How well do first-principles methods describe Ba7F12Cl2 (P-6)?

Lattice constant a. Experiment gives 10.635 Å (single crystal, 294 K, single-crystal X-ray diffraction). Calculations give 10.67 Å with HSE06 hybrid DFT and 10.64 Å with r2SCAN meta-GGA.

Lattice constant c. In the lab it is 4.175 Å (single crystal, 294 K, single-crystal X-ray diffraction). Calculations give 4.184 Å with HSE06 hybrid DFT and 4.167 Å with r2SCAN meta-GGA.